Relaxed structures from a DFT study of Ru on B's site in BAs (F-43m)

They can include metastable forms and reference structures, such as a clean host or a free molecule. Learned potentials proposed many of the starting structures, and made any amorphous part.

A periodic cell (As27B26Ru, charge -3), relaxed in HSE06:
54
Lattice="-7.1767 0 7.1767 0 7.1767 7.1767 -7.1767 7.1767 0" pbc="T T T"
B -2.452 2.44 0.033
B -4.75 4.728 0.027
B -4.829 7.186 2.386
B -7.17 9.534 2.39
As -3.598 3.58 3.584
As -5.993 5.976 3.576
As -8.377 8.361 3.576
B -4.798 4.781 4.805
B -7.185 7.168 4.795
B -2.437 7.191 4.772
B -9.573 9.556 4.804
B -4.789 9.564 4.797
B -7.157 11.911 4.768
As -5.992 3.571 5.98
As -8.387 5.968 5.984
As -3.585 5.976 5.982
As -10.785 8.358 5.981
As -5.984 8.367 5.984
As -8.377 10.765 5.979
B -7.187 4.772 7.192
B -9.583 7.166 7.193
B -4.788 7.169 7.193
B -11.987 9.545 7.199
B -7.184 9.564 7.192
B -9.558 11.969 7.199
As -8.385 3.565 8.384
As -10.794 5.971 8.379
As -5.989 5.973 8.384
As -13.214 8.33 8.363
As -8.382 8.362 8.385
As -3.578 8.367 8.38
As -10.772 10.756 8.361
As -5.988 10.773 8.382
As -8.335 13.188 8.362
B -9.558 4.802 9.571
B -7.185 7.168 9.602
B -4.814 9.535 9.57
B -9.581 9.565 9.59
B -11.965 11.948 9.588
B -7.2 11.982 9.565
B -9.543 14.328 9.563
As -10.796 8.351 10.745
As -13.174 10.736 10.747
As -8.37 10.778 10.747
As -10.75 13.161 10.743
As -8.384 5.97 10.802
As -5.986 8.364 10.802
B -7.208 9.6 11.946
B -11.931 14.317 11.945
B -9.581 11.949 11.973
As -8.634 8.63 13.003
As -12.931 12.902 13.012
As -10.777 10.76 13.184
Ru -7.195 7.18 13.954

A periodic cell (As27B26Ru, charge -2, net moment 1 μB), relaxed in HSE06 with forces of up to 0.10 eV/Å left:
54
Lattice="-7.1767 0 7.1767 0 7.1767 7.1767 -7.1767 7.1767 0" pbc="T T T"
B -2.453 2.459 0.026
B -4.731 4.728 0.021
B -7.19 4.807 2.39
B -9.545 7.162 2.39
B -4.808 7.194 2.388
B -7.161 9.552 2.392
As -3.587 3.589 3.596
As -5.984 5.986 3.579
As -8.367 8.37 3.58
B -7.207 2.442 4.769
B -9.571 4.783 4.794
B -4.789 4.793 4.803
B -7.175 7.178 4.795
B -9.562 9.563 4.803
B -4.779 9.573 4.794
As -5.988 3.584 5.982
As -8.373 5.981 5.985
As -3.58 5.99 5.983
As -10.771 8.363 5.983
As -5.977 8.375 5.985
As -8.362 10.77 5.982
B -7.178 4.784 7.193
B -9.57 7.174 7.194
B -4.78 7.181 7.193
B -11.975 9.557 7.189
B -7.173 9.571 7.193
B -9.552 11.975 7.189
As -8.374 3.581 8.383
As -10.777 5.98 8.381
As -5.979 5.983 8.386
As -13.185 8.355 8.375
As -8.37 8.372 8.386
As -3.575 8.377 8.382
As -10.763 10.766 8.353
As -5.978 10.775 8.382
As -8.345 13.179 8.375
B -9.555 4.801 9.586
B -7.175 7.177 9.601
B -9.573 9.576 9.578
B -4.796 9.554 9.586
B -11.953 11.955 9.578
As -10.788 8.364 10.741
As -13.163 10.742 10.743
As -8.363 10.792 10.741
As -10.741 13.166 10.742
As -8.364 5.987 10.806
As -5.985 8.367 10.806
B -9.611 7.209 11.946
B -14.315 11.915 11.948
B -11.918 14.317 11.949
As -8.618 8.634 13.028
As -12.936 12.925 13.05
As -10.768 10.771 13.178
Ru -7.196 7.194 13.996

A periodic cell (As27B26Ru, charge -1, net moment 2 μB), relaxed in HSE06 with forces of up to 0.33 eV/Å left:
54
Lattice="-7.1767 0 7.1767 0 7.1767 7.1767 -7.1767 7.1767 0" pbc="T T T"
B -7.176 4.773 2.425
B -9.578 7.178 2.424
B -4.774 7.178 2.424
B -7.176 9.582 2.425
As -3.588 3.589 3.59
As -5.979 5.98 3.595
As -8.373 8.375 3.595
B -9.571 4.782 4.793
B -4.783 4.785 4.805
B -7.176 7.178 4.796
B -9.569 9.57 4.805
B -4.781 9.573 4.793
As -5.989 3.58 5.981
As -8.374 5.98 5.984
As -3.576 5.99 5.982
As -10.776 8.365 5.983
As -5.978 8.376 5.984
As -8.363 10.776 5.982
B -7.177 4.782 7.186
B -9.574 7.175 7.186
B -4.778 7.18 7.186
B -11.967 9.566 7.189
B -7.175 9.574 7.186
B -9.561 11.967 7.189
As -8.372 3.576 8.368
As -10.781 5.98 8.368
As -5.979 5.982 8.373
As -8.373 8.374 8.373
As -3.572 8.375 8.368
As -10.764 10.766 8.367
As -5.98 10.78 8.368
As -13.106 8.43 8.492
As -8.422 13.101 8.492
B -9.565 4.79 9.569
B -7.176 7.178 9.577
B -9.568 9.57 9.577
B -4.787 9.566 9.569
B -11.961 11.962 9.577
As -8.37 5.982 10.77
As -10.77 8.367 10.758
As -5.982 8.373 10.771
As -13.163 10.76 10.758
As -8.365 10.772 10.758
As -10.759 13.165 10.758
B -9.597 7.193 11.933
B -7.192 9.603 11.931
B -14.336 11.93 11.931
B -11.932 14.339 11.933
As -8.52 8.532 13.019
As -13.01 13.002 13.02
As -10.764 10.766 13.171
Ru -7.176 7.178 14.274
B -9.594 9.6 14.342
B -11.935 11.933 14.341

A periodic cell (As27B26Ru, charge -1), relaxed in HSE06 with forces of up to 0.16 eV/Å left:
54
Lattice="-7.1767 0 7.1767 0 7.1767 7.1767 -7.1767 7.1767 0" pbc="T T T"
B -2.475 2.48 0.04
B -4.7 4.698 0.041
B -4.798 2.378 2.437
B -2.377 4.8 2.437
As -3.588 3.589 3.609
As -5.984 5.986 3.576
As -8.368 8.37 3.576
B -7.218 2.447 4.788
B -9.568 4.787 4.793
B -4.794 4.797 4.8
B -11.92 7.138 4.794
B -7.176 7.178 4.789
B -2.433 7.217 4.793
B -9.558 9.559 4.8
B -4.784 9.568 4.793
B -7.133 11.909 4.789
As -5.991 3.597 5.985
As -8.371 5.984 5.984
As -3.593 5.993 5.986
As -10.76 8.362 5.986
As -5.981 8.371 5.984
As -8.361 10.758 5.985
B -4.787 2.392 7.174
B -7.18 4.792 7.197
B -2.388 4.787 7.174
B -9.564 7.173 7.198
B -4.788 7.183 7.197
B -7.172 9.563 7.197
As -8.378 3.598 8.389
As -10.758 5.975 8.39
As -5.983 5.986 8.39
As -13.157 8.375 8.367
As -8.369 8.37 8.391
As -3.594 8.381 8.389
As -10.764 10.766 8.355
As -5.974 10.758 8.389
As -8.372 13.157 8.367
B -11.973 7.187 9.562
B -7.176 7.178 9.606
B -14.342 9.557 9.561
B -9.574 9.577 9.575
B -11.955 11.955 9.575
B -7.187 11.975 9.561
B -9.556 14.345 9.562
As -10.785 8.37 10.746
As -13.159 10.739 10.742
As -8.369 10.793 10.741
As -10.744 13.162 10.746
As -8.354 5.995 10.821
As -5.998 8.36 10.821
As -8.61 8.629 13.103
As -12.918 12.903 13.106
As -10.764 10.766 13.167
Ru -7.179 7.181 14.013

A periodic cell (As27B26Ru, net moment 1 μB), relaxed in DD-RSH-CAM with forces of up to 0.34 eV/Å left:
54
Lattice="-7.1767 0 7.1767 0 7.1767 7.1767 -7.1767 7.1767 0" pbc="T T T"
B -2.443 2.447 0.013
B -4.734 4.733 0.013
B -2.403 0.008 2.404
B -4.791 2.387 2.411
B -0.002 2.406 2.404
B -7.174 4.773 2.404
B -2.384 4.792 2.411
B -4.772 7.171 2.404
As -3.588 3.589 3.593
As -5.984 5.984 3.581
As -8.368 8.371 3.581
B -7.191 2.424 4.776
B -9.568 4.786 4.792
B -4.789 4.79 4.791
B -11.937 7.168 4.78
B -7.176 7.178 4.787
B -2.416 7.188 4.779
B -9.562 9.565 4.791
B -4.784 9.57 4.792
B -7.16 11.932 4.777
As -5.989 3.596 5.978
As -8.371 5.983 5.979
As -3.594 5.989 5.978
As -10.758 8.366 5.978
As -5.981 8.372 5.979
As -8.363 10.759 5.978
B -4.773 2.405 7.16
B -7.178 4.79 7.187
B -2.402 4.774 7.16
B -9.565 7.175 7.187
B -4.786 7.18 7.187
B -7.174 9.566 7.187
As -8.375 3.594 8.372
As -10.76 5.976 8.372
As -5.982 5.985 8.377
As -13.083 8.447 8.446
As -8.37 8.37 8.377
As -3.592 8.379 8.372
As -10.764 10.766 8.367
As -5.977 10.761 8.372
As -8.444 13.085 8.445
B -7.176 7.178 9.586
B -9.567 9.57 9.573
B -11.961 11.962 9.573
As -8.363 5.987 10.784
As -10.768 8.372 10.759
As -5.988 8.369 10.784
As -13.159 10.759 10.756
As -8.369 10.774 10.756
As -10.76 13.161 10.759
As -8.541 8.551 13.077
As -12.991 12.985 13.08
As -10.765 10.767 13.163
Ru -7.178 7.177 14.254

A periodic cell (As27B26Ru, charge -1), relaxed in DD-RSH-CAM with forces of up to 0.29 eV/Å left:
54
Lattice="-7.1767 0 7.1767 0 7.1767 7.1767 -7.1767 7.1767 0" pbc="T T T"
B -2.474 2.479 0.044
B -4.707 4.706 0.039
B -4.797 2.378 2.436
B -2.376 4.799 2.436
As -3.587 3.588 3.609
As -5.984 5.985 3.573
As -8.366 8.368 3.575
B -7.215 2.445 4.787
B -9.567 4.785 4.796
B -4.793 4.796 4.8
B -11.923 7.136 4.797
B -7.175 7.176 4.79
B -2.431 7.213 4.792
B -9.557 9.557 4.799
B -4.782 9.568 4.796
B -7.131 11.912 4.793
As -5.989 3.595 5.985
As -8.37 5.983 5.984
As -3.591 5.991 5.986
As -10.759 8.361 5.985
As -5.98 8.37 5.984
As -8.36 10.757 5.984
B -4.785 2.391 7.173
B -7.179 4.79 7.197
B -2.387 4.785 7.173
B -9.563 7.172 7.198
B -4.786 7.181 7.198
B -7.171 9.563 7.198
As -8.375 3.595 8.389
As -10.758 5.975 8.389
As -5.981 5.984 8.39
As -13.16 8.369 8.356
As -8.368 8.369 8.39
As -3.592 8.379 8.39
As -10.763 10.765 8.356
As -5.975 10.759 8.389
As -8.368 13.16 8.357
B -11.977 7.188 9.558
B -7.174 7.176 9.607
B -14.338 9.554 9.56
B -9.572 9.576 9.576
B -11.954 11.954 9.576
B -7.189 11.979 9.557
B -9.553 14.342 9.561
As -10.785 8.368 10.745
As -13.158 10.739 10.744
As -8.366 10.794 10.74
As -10.744 13.16 10.748
As -8.353 5.993 10.821
As -5.995 8.36 10.82
As -8.615 8.634 13.095
As -12.941 12.927 13.126
As -10.767 10.769 13.171
Ru -7.195 7.193 14.017

A periodic cell (As27B26Ru, charge -3), relaxed in DD-RSH-CAM:
54
Lattice="-7.1767 0 7.1767 0 7.1767 7.1767 -7.1767 7.1767 0" pbc="T T T"
B -2.455 2.444 0.037
B -4.746 4.723 0.032
B -4.828 7.185 2.384
B -7.171 9.534 2.388
As -3.598 3.579 3.584
As -5.993 5.976 3.573
As -8.378 8.361 3.573
B -4.798 4.781 4.803
B -7.186 7.168 4.794
B -2.437 7.191 4.775
B -9.573 9.556 4.803
B -4.79 9.563 4.799
B -7.156 11.911 4.77
As -5.992 3.573 5.979
As -8.387 5.968 5.982
As -3.588 5.976 5.981
As -10.782 8.358 5.98
As -5.983 8.367 5.982
As -8.377 10.763 5.978
B -7.187 4.773 7.192
B -9.581 7.166 7.193
B -4.79 7.17 7.194
B -11.986 9.546 7.195
B -7.183 9.563 7.192
B -9.559 11.968 7.196
As -8.386 3.568 8.384
As -10.79 5.971 8.38
As -5.988 5.973 8.383
As -13.213 8.33 8.357
As -8.382 8.362 8.383
As -3.581 8.368 8.38
As -10.772 10.756 8.361
As -5.987 10.77 8.383
As -8.335 13.188 8.356
B -9.556 4.803 9.576
B -7.185 7.168 9.602
B -4.816 9.533 9.575
B -9.58 9.565 9.589
B -11.965 11.948 9.588
B -7.2 11.982 9.563
B -9.543 14.329 9.561
As -10.795 8.353 10.745
As -13.171 10.737 10.746
As -8.374 10.777 10.747
As -10.751 13.158 10.743
As -8.383 5.971 10.802
As -5.987 8.364 10.802
B -7.209 9.601 11.947
B -11.932 14.317 11.948
B -9.581 11.95 11.975
As -8.634 8.631 13.013
As -12.929 12.9 13.022
As -10.777 10.76 13.181
Ru -7.195 7.18 13.952

A periodic cell (As27B26Ru, charge -2, net moment 1 μB), relaxed in DD-RSH-CAM with forces of up to 0.11 eV/Å left:
54
Lattice="-7.1767 0 7.1767 0 7.1767 7.1767 -7.1767 7.1767 0" pbc="T T T"
B -2.454 2.461 0.03
B -4.729 4.727 0.024
B -7.191 4.808 2.388
B -9.543 7.162 2.388
B -4.81 7.194 2.386
B -7.16 9.55 2.39
As -3.587 3.589 3.595
As -5.984 5.986 3.577
As -8.367 8.37 3.578
B -7.206 2.442 4.77
B -9.57 4.783 4.795
B -4.79 4.793 4.802
B -7.175 7.178 4.795
B -9.561 9.562 4.802
B -4.78 9.572 4.795
As -5.987 3.585 5.981
As -8.373 5.981 5.984
As -3.581 5.99 5.982
As -10.77 8.364 5.982
As -5.977 8.375 5.984
As -8.362 10.769 5.981
B -7.178 4.785 7.193
B -9.57 7.174 7.194
B -4.78 7.181 7.194
B -11.975 9.557 7.188
B -7.173 9.57 7.194
B -9.552 11.975 7.188
As -8.374 3.582 8.384
As -10.775 5.979 8.382
As -5.979 5.983 8.386
As -13.187 8.352 8.368
As -8.37 8.371 8.386
As -3.576 8.377 8.383
As -10.763 10.765 8.354
As -5.978 10.774 8.383
As -8.342 13.182 8.368
B -9.554 4.802 9.588
B -7.175 7.177 9.601
B -9.573 9.576 9.58
B -4.797 9.553 9.588
B -11.953 11.955 9.579
As -10.788 8.365 10.742
As -13.162 10.743 10.743
As -8.364 10.792 10.742
As -10.741 13.165 10.743
As -8.364 5.987 10.807
As -5.985 8.367 10.807
B -9.61 7.208 11.948
B -14.316 11.915 11.949
B -11.919 14.318 11.951
As -8.621 8.636 13.03
As -12.935 12.924 13.054
As -10.768 10.771 13.176
Ru -7.196 7.195 13.989

A periodic cell (As27B26Ru, charge -1), relaxed in DD-RSH-CAM with forces of up to 0.43 eV/Å left:
54
Lattice="-7.1767 0 7.1767 0 7.1767 7.1767 -7.1767 7.1767 0" pbc="T T T"
B -7.176 4.774 2.424
B -9.576 7.178 2.422
B -4.776 7.178 2.422
B -7.176 9.581 2.424
As -3.588 3.589 3.589
As -5.98 5.981 3.595
As -8.372 8.375 3.595
B -9.571 4.782 4.794
B -4.783 4.785 4.804
B -7.176 7.178 4.797
B -9.569 9.57 4.804
B -4.781 9.574 4.794
As -5.989 3.58 5.981
As -8.374 5.98 5.983
As -3.576 5.99 5.982
As -10.775 8.365 5.982
As -5.978 8.376 5.984
As -8.363 10.776 5.981
B -7.177 4.782 7.186
B -9.574 7.175 7.187
B -4.778 7.18 7.187
B -11.968 9.565 7.188
B -7.175 9.574 7.187
B -9.561 11.967 7.188
As -8.372 3.575 8.368
As -10.781 5.98 8.368
As -5.979 5.982 8.373
As -8.373 8.374 8.373
As -3.571 8.375 8.368
As -10.764 10.766 8.367
As -5.98 10.78 8.368
As -13.109 8.427 8.486
As -8.419 13.105 8.487
B -9.565 4.79 9.569
B -7.176 7.178 9.578
B -9.568 9.57 9.578
B -4.787 9.566 9.569
B -11.961 11.962 9.578
As -8.371 5.982 10.77
As -10.769 8.367 10.759
As -5.981 8.373 10.77
As -13.164 10.76 10.759
As -8.365 10.772 10.758
As -10.759 13.166 10.759
B -9.596 7.193 11.934
B -7.192 9.602 11.932
B -14.336 11.931 11.933
B -11.933 14.339 11.934
As -8.518 8.529 13.021
As -13.012 13.005 13.022
As -10.764 10.766 13.172
Ru -7.176 7.178 14.277
B -9.594 9.599 14.342
B -11.936 11.934 14.342

A periodic cell (As27B26Ru, charge +1), relaxed in HSE06 with forces of up to 0.10 eV/Å left:
54
Lattice="-7.1767 0 7.1767 0 7.1767 7.1767 -7.1767 7.1767 0" pbc="T T T"
B -2.427 2.426 0.003
B -4.768 4.766 0.003
Ru -7.186 7.184 0.094
B -2.432 0.032 2.425
B -4.794 2.401 2.4
B -0.026 2.433 2.427
B -7.169 4.759 2.426
B -2.4 4.791 2.4
B -4.763 7.16 2.425
As -3.598 3.596 3.589
As -5.995 5.99 3.597
As -8.377 8.378 3.597
B -4.78 0.028 4.777
B -7.173 2.413 4.777
B -2.399 2.4 4.789
B -9.575 4.794 4.796
B -4.796 4.792 4.789
B -0.021 4.779 4.777
B -7.186 7.184 4.793
B -2.415 7.164 4.776
B -4.797 9.575 4.796
As -5.995 3.605 5.982
As -8.38 5.99 5.984
As -3.609 5.991 5.982
As -10.763 8.378 5.982
As -5.992 8.378 5.984
As -8.377 10.764 5.982
B -4.769 2.425 7.152
B -7.186 4.796 7.184
B -2.426 4.768 7.152
B -9.575 7.184 7.184
B -4.797 7.185 7.184
B -7.186 9.572 7.184
As -8.382 3.603 8.368
As -10.765 5.984 8.368
As -5.992 5.992 8.374
As -8.38 8.377 8.374
As -3.606 8.384 8.367
As -10.774 10.773 8.39
As -5.989 10.765 8.368
As -13.02 8.525 8.517
As -8.527 13.021 8.517
B -4.801 4.8 9.578
B -7.186 7.184 9.575
B -9.57 9.569 9.578
As -8.379 5.989 10.762
As -10.763 8.382 10.778
As -5.993 8.38 10.762
As -13.166 10.784 10.778
As -8.382 10.761 10.778
As -10.785 13.164 10.778
As -8.482 8.478 13.062
As -13.066 13.067 13.062
As -10.774 10.773 13.156

A periodic cell (As27B26Ru, charge +1), relaxed in DD-RSH-CAM with forces of up to 0.10 eV/Å left:
54
Lattice="-7.1767 0 7.1767 0 7.1767 7.1767 -7.1767 7.1767 0" pbc="T T T"
B -2.408 2.41 0.002
B -4.75 4.751 0.002
Ru -7.167 7.169 0.097
B -2.413 0.017 2.424
B -4.776 2.386 2.4
B -0.008 2.417 2.425
B -7.151 4.744 2.426
B -2.382 4.776 2.4
B -4.745 7.144 2.424
As -3.579 3.581 3.589
As -5.977 5.975 3.596
As -8.358 8.363 3.596
B -7.156 2.396 4.778
B -9.557 4.778 4.795
B -4.778 4.777 4.788
B -2.395 7.149 4.778
B -11.94 7.189 4.778
B -7.167 7.169 4.793
B -9.557 9.561 4.788
B -4.779 9.56 4.795
B -7.18 11.942 4.778
As -5.977 3.589 5.981
As -8.362 5.975 5.983
As -3.591 5.976 5.981
As -10.745 8.362 5.981
As -5.973 8.363 5.983
As -8.358 10.749 5.981
B -4.751 2.409 7.15
B -7.167 4.781 7.184
B -2.408 4.753 7.15
B -9.556 7.169 7.184
B -4.779 7.169 7.184
B -7.168 9.557 7.184
As -8.364 3.588 8.367
As -10.747 5.969 8.367
As -5.974 5.976 8.374
As -8.361 8.362 8.374
As -3.588 8.369 8.367
As -10.756 10.757 8.39
As -5.971 10.75 8.367
As -13.005 8.507 8.514
As -8.507 13.007 8.514
B -7.168 7.169 9.575
B -9.552 9.554 9.579
B -11.96 11.961 9.579
As -8.361 5.973 10.762
As -10.745 8.366 10.779
As -5.974 8.365 10.762
As -8.363 10.745 10.778
As -13.149 10.77 10.778
As -10.767 13.149 10.778
As -8.459 8.458 13.067
As -13.053 13.056 13.068
As -10.756 10.757 13.155

A periodic cell (As27B26Ru, atomic moments summing to 0.7 μB), relaxed in r2SCAN:
54
Lattice="-7.1767 0 7.1767 0 7.1767 7.1767 -7.1767 7.1767 0" pbc="T T T"
B -2.439 2.441 0.007
B -4.736 4.734 0.007
B -2.408 0.006 2.407
B -4.789 2.387 2.404
B -0.003 2.409 2.407
B -7.172 4.765 2.408
B -2.387 4.788 2.404
B -4.768 7.169 2.406
As -3.588 3.587 3.591
As -5.985 5.984 3.583
As -8.367 8.367 3.583
B -7.186 2.421 4.772
B -9.569 4.782 4.79
B -4.789 4.788 4.788
B -11.936 7.169 4.774
B -7.176 7.176 4.79
B -2.416 7.181 4.774
B -9.563 9.563 4.788
B -4.783 9.569 4.79
B -7.166 11.93 4.772
As -5.987 3.593 5.979
As -8.373 5.979 5.979
As -3.593 5.986 5.979
As -10.759 8.365 5.979
As -5.979 8.372 5.979
As -8.365 10.758 5.978
B -4.771 2.405 7.162
B -7.178 4.787 7.184
B -2.404 4.77 7.162
B -9.567 7.173 7.185
B -4.785 7.179 7.185
B -7.174 9.565 7.184
As -8.376 3.59 8.37
As -10.762 5.974 8.37
As -5.982 5.983 8.374
As -8.37 8.369 8.374
As -3.59 8.378 8.37
As -10.764 10.764 8.369
As -5.976 10.761 8.37
As -13.076 8.454 8.458
As -8.453 13.073 8.459
B -4.786 4.785 9.572
B -7.176 7.176 9.582
B -9.566 9.566 9.572
As -8.367 5.983 10.776
As -10.767 8.37 10.763
As -5.986 8.368 10.777
As -13.159 10.759 10.76
As -8.369 10.769 10.761
As -10.762 13.158 10.763
As -8.539 8.546 13.068
As -12.989 12.981 13.068
As -10.764 10.764 13.161
Ru -7.176 7.175 14.252
